DFT results

compound; symmetry; case; functional; volume [Å³ per atom]; experiment
Cu3Co; Pmmm; +1% isotropic strain within the (001) plane; MEAM (force field); 11.9; -
Ta2ZnSn; Pmmm; +0.8% biaxial strain in the (001) plane; PET-OMAD-S (machine-learned potential); 17.6; -
Ba2TiVS6; P-3m1; -; MACE-MPA-0 (machine-learned potential); 22.9; -
niobium monophosphide (NbP); I4_1md; -; PET-OMat-S (machine-learned potential); 16.2; -
C14 Laves phase TiFe2; P63/mmc; -1.5% biaxial strain in the (0001) plane; SevenNet-l3i5 (machine-learned potential); 12.2; unstrained TiFe2 (P63/mmc): volume 12.89 Å³/atom (diffraction)
Hg5S4Se; I-4m2; -; Stillinger-Weber (force field); 25.7; -
GaScYN3; P3m1; -1.2% isotropic strain within the (0001) plane; SevenNet-l3i5 (machine-learned potential); 11.9; -
Ge2BiSbS5; Cm; -; PET-OMat-S (machine-learned potential); 25.6; -
Al4Sb3As; P-43m; -; PBEsol; 27.6; -
Al2Sc5Sb7; C2/m; -; SevenNet-l3i5 (machine-learned potential); 25.3; -
Ti3HfO8; Pm; -1% isotropic strain within the (001) plane; PET-OMAD-S (machine-learned potential); 17.2; -
ZrCo2Si6; Immm; -; SevenNet-l3i5 (machine-learned potential); 14.5; -
NiAl; R-3m; -; PBE; 13.1; NiAl (Pm-3m): volume 11.96 Å³/atom (diffraction)
Zn2SSe; P3m1; +0.5% biaxial strain in the (0001) plane; PBE; 22.0; -
rock-salt PbTe; Fm-3m; +2% uniaxial strain along [001]; revPBE; 36.8; unstrained PbTe (Fm-3m): volume 33.90 Å³/atom (diffraction)
ZnSnO3; C2/m; +2% uniaxial strain along [010]; PET-OMat-S (machine-learned potential); 12.9; -
vanadium(V) sulfide (V2S5); I4/mmm; at 1.5 GPa; PET-MAD-S 1.6 (machine-learned potential); 27.9; -
Ru3Gd; Pm-3m; -; PET-OMat-S (machine-learned potential); 16.7; -
NdMn4Al8; I4/mmm; -; PBE; 15.5; -
RbPbI2Br; P4/mmm; at 3 GPa; PBE; 42.7; -
ZnHgCdS3; P3m1; -; PET-OMat-S (machine-learned potential); 24.4; -
W3VGe2Si6; Cm; +2% isotropic strain within the (100) plane; PBEsol; 14.0; -
fcc gold; -; -; AM05; 16.9; volume 16.96 Å³/atom (diffraction)
MoW3S7Se; P3m1; -; r2SCAN+D3(BJ); 18.2; -